{"compound": "ReSTe", "space_group": "I-4m2, tetragonal", "system": "substitutional Ru impurity at the Re site (RuRe), sublattice concentration 1/8", "method": "PBEsol+DMFT", "largest long-lived d-shell local moment in the paramagnetic state [μ_B]": 0.155, "largest instantaneous d-shell moment m_inst [μ_B]": 1.445}
{"compound": "Au6TiY", "space_group": "Pmm2, orthorhombic", "system": "neutral missing Y atom (VY), cell size N_atoms = 32", "method": "HSE06", "DOS within ~0.4 eV of EF [states/eV per atom]": 0.435}
{"compound": "BiCa2Pd2", "space_group": "C2/c, monoclinic", "system": "(100) facet, 9.7 Å thick layer", "method": "PBEsol", "remark": "doubtful: the gap is so narrow that the bands may be crossed or inverted", "calculated Eg^dir [eV]": 0.211}
{"compound": "InNb4Se4Te4", "space_group": "F-43m, cubic", "system": "(001) facet, 16.5 Å thick layer", "method": "HSE06", "work function [eV]": 5.29}
{"compound": "AgC4N3", "space_group": "Ima2, orthorhombic", "system": "substitutional B impurity at the N site (BN) (site 2 of 2), 5.56% B doping", "method": "GW (G0W0@r2SCAN)", "calculated ε(lowest unoccupied) − ε(highest occupied) [eV]": 2.795}
{"compound": "CaSc4Zn5", "space_group": "P4/mmm, tetragonal", "system": "(101) facet, 9.9 Å thick layer", "method": "mBEEF", "work function [eV]": 3.50}
{"compound": "Al2InN3Zr6", "space_group": "Cmcm, orthorhombic", "method": "HSE06", "DOS within ~0.4 eV of EF [states/eV per atom]": 0.289}
{"compound": "Pt2SrZn4", "space_group": "P42/mnm, tetragonal", "method": "PBEsol", "remark": "without LO-TO splitting", "top zone-centre optical mode [1/cm]": 203}
{"compound": "Cd3HgZnS5", "space_group": "R3m", "system": "(11-20) surface, 6.1 Å film", "method": "PBEsol", "VBM depth below vacuum [eV]": 5.82}
{"compound": "AsAuEu", "space_group": "P63/mmc, hexagonal", "method": "HSE06", "calculated bandgap energy [eV]": 0.00, "observed": "band gap = 0 eV (metallic, no gap)"}
{"compound": "GeLa2Rh3", "space_group": "P63/mmc, hexagonal", "method": "PBEsol", "formation energy from the elements [eV atom⁻¹]": -0.79}
{"compound": "CMo2", "space_group": "R-3m, rhombohedral", "system": "(11-20) facet, 10.4 Å thick layer", "method": "LDA", "work function [eV]": 4.06, "observed": "CMo2 (phase not stated): work function = 4.74 eV"}
{"compound": "CrMnNb2", "space_group": "P4/mmm, tetragonal", "system": "neutral missing Mn atom (VMn), 32 atoms per supercell, pure elements as reference", "method": "r2SCAN+rVV10", "E_f [eV]": 2.13}
{"compound": "Co2FeS4", "space_group": "I41/amd, tetragonal", "system": "substitutional Cr impurity at the Fe site (CrFe), sublattice concentration 1/4", "method": "SOGGA", "DOS within ~0.4 eV of EF [states/eV per atom]": 0.721}
{"compound": "B2Mo2Ta", "space_group": "P4/mbm, tetragonal", "method": "TM", "calculated bandgap energy [eV]": 0.00}
{"compound": "PdRhY2", "space_group": "P4/mmm, tetragonal", "method": "PBEsol", "DOS within ~0.4 eV of EF [states/eV per atom]": 0.564}
{"compound": "CaInNSr2", "space_group": "P4/mmm, tetragonal", "system": "substitutional La impurity at the Sr site (LaSr), sublattice concentration 1/16", "method": "vdW-DF2", "remark": "doubtful: it includes the strain energy of another functional's geometry", "ΔE_sub [eV]": -0.90}
{"compound": "Fe2O3", "space_group": "R-3c, rhombohedral", "system": "substitutional P impurity at the O site (PO), sublattice concentration 1/24", "method": "HISS", "remark": "doubtful: the cells may be in different spin or electronic states, so their differences needn't come from the stated change", "total magnetization of the cell [μ_B]": 57}
{"compound": "Cs2Ge3Te5", "space_group": "C2/m, monoclinic", "system": "(010) facet, 8.7 Å thick layer", "method": "SCAN+rVV10", "remark": "doubtful: it includes the strain energy of another functional's geometry", "surface energy γ [J/m2]": 0.29}
{"compound": "Bi4SeY5", "space_group": "I4/m, tetragonal", "system": "neutral missing Y atom (VY) (next to 4 Bi and 2 Se), cell size N_atoms = 30", "method": "PBEsol", "DOS within ~0.4 eV of EF [states/eV per atom]": 0.245}
{"compound": "HfO10TiV4", "space_group": "Amm2, orthorhombic", "method": "r2SCAN", "largest local magnetic moment (spin contribution) [μ_B]": 1.608}
{"compound": "C2Hf2NZr", "space_group": "P3m1, trigonal", "system": "(11-20) facet, 4.9 Å thick layer", "method": "HSE06", "work function [eV]": 3.36}
{"compound": "Ga4S2SeTe", "space_group": "Pm, monoclinic", "system": "two-dimensional crystal, 3-layer", "method": "HSE06+D3", "⟨dNN⟩ [Å]": 2.393, "height difference Δz between the highest and lowest atoms [Å]": 21.74, "mean interlayer spacing ⟨d⟩ [Å]": 8.351}
{"compound": "GeHfO8Ti2", "space_group": "Pm, monoclinic", "system": "neutral missing O atom (VO) (site 7 of 8), 24 atoms per supercell, pure elements as reference", "method": "r2SCAN", "E_f [eV]": 6.26}